Simulation summary

compound, space group, system, method, remark, result, experimental value
ordered Mg0.6Cd0.4O, I4/mmm, "(100) biaxial strain, ε_∥ = +2.4%, ε_⊥ = 0", vdW-DF-cx, -, energy relative to the unstrained structure 13.27 meV per atom; avg. in-plane stress (+ = tension) 7.322 GPa, -
GeBiSbSe4, -, atomically thin sheet, HSE06@PBE, -, electron affinity 4.63 eV, -
ordered Ge2.5Si0.5N4, I-4, +6.75% [100]/[001] shear strain, DFT-PBE, -, lowest optical-branch frequency at the BZ center (negative for an imaginary mode) 149.6 cm-1; one-third of the trace of the high-frequency dielectric tensor 5.757; zero-frequency electronic refractive index (directional average) 2.400, -
CrP, F-43m, -, DFT-PBE, -, V/N 18.6 Å³ per atom, CrP (Pnma): volume 12.47 Å³/atom (diffraction)
CdHgZnS3, P3m1, -, Stillinger-Weber (force field), -, c44 29.31 GPa; Voigt-Reuss-Hill Poisson ratio ν_VRH 0.311; polycrystalline longitudinal sound velocity 4.650 km s⁻¹; isotropic aggregate V_S 2.437 km s⁻¹; θ_D from elastic constants 284.9 K, -
MgSn5O6, Cm, "+2.4% uniaxial deformation along [010], cell otherwise fixed", DFT (r2SCAN), doubtful, electron effective mass m* 0.41 m_e, -
CoNiAl2, P4/mmm, -, DFT-PBEsol, without LO-TO splitting, highest optical phonon frequency at Γ 386 cm-1, -
ZrSeTe, -, atomically thin sheet, DFT-PBEsol, without LO-TO splitting, highest optical phonon frequency at Γ 248 cm-1, -
BaSrMoWO8, I-4, -, DFT-PBE, doubtful: it includes the strain energy of another functional's geometry, E_form -2.63 eV atom⁻¹, -
SnSi2C3, I-4m2, (001) plane strained biaxially by +2.4%, HSE06@PBE, -, computed direct band gap 2.598 eV, -
Pb2FeTaO6, Pmm2, -, DFT-PBEsol, not the ground state, magnetization M 0.43 μB/atom, -
HfZrTiSiO8, P2, (100) plane strained biaxially by +1%, DFT (r2SCAN), -, V/N 12.0 Å³ per atom, -
InGaO3, I4/mcm, -, MACE-MPA-0 (machine-learned potential), -, V/N 11.3 Å³ per atom, InGaO3 (P63/mmc): volume 11.42 Å³/atom (diffraction)
PdNi, Imma, -, SevenNet-l3i5 (machine-learned potential), -, bulk modulus B_0 168 GPa, -
Zr4CN3, R-3m, (0001) plane strained biaxially by -1.2%, DFT-PBEsol, -, density of states within about 0.2 eV of the Fermi energy 0.285 states/eV per atom; energy relative to the unstrained structure 5.549 meV per atom; avg. in-plane stress (+ = tension) -6.099 GPa, -
NaBaSnBiO6, F-43m, -, MACE-MPA-0 (machine-learned potential), -, V/N 14.8 Å³ per atom, -
Hf2Nb3N5, I4/mmm, -, DFT-PBEsol, -, E_form -1.54 eV atom⁻¹, -
CaZnTe2, R-3m, -, DFT-PBE, -, electron effective mass m* 0.24 m_e, -
MnCo, P4/mmm, -, PBE+rVV10L, -, V/N 10.6 Å³ per atom, -
zinc-blende CdS, F-43m, "+3% biaxial strain in the (111) plane, other dimensions held", DFT-PBE, without LO-TO splitting, highest optical phonon frequency at Γ 198 cm-1, "CdS (F-43m): highest zone-centre phonon 246 cm⁻¹ (film, 4.1 nm, 100 K, in situ resonant Raman)"
Zn2SSe, P-4m2, +1.5% biaxial strain in the (001) plane, DFT (r2SCAN), -, energy relative to the unstrained structure 2.093 meV per atom; avg. in-plane stress (+ = tension) 1.109 GPa, -
PbCdS2, R-3m, -, PET-MAD-S 1.6 (machine-learned potential), -, c44 29.05 GPa; Voigt-Reuss-Hill Poisson ratio ν_VRH 0.331; polycrystalline longitudinal sound velocity 3.828 km s⁻¹; isotropic aggregate V_S 1.924 km s⁻¹; θ_D from elastic constants 225.0 K, -
MnRuPt2Ni4, Pmm2, -, DFT-PBE, -, density of states within about 0.2 eV of the Fermi energy 1.231 states/eV per atom; degree of spin polarisation around E_F -4.34 %; maximum local spin moment 3.628 Bohr magnetons, -
KRuHf2O6, C2/m, -, MACE-MPA-0 (machine-learned potential), -, bulk modulus B_0 74 GPa, -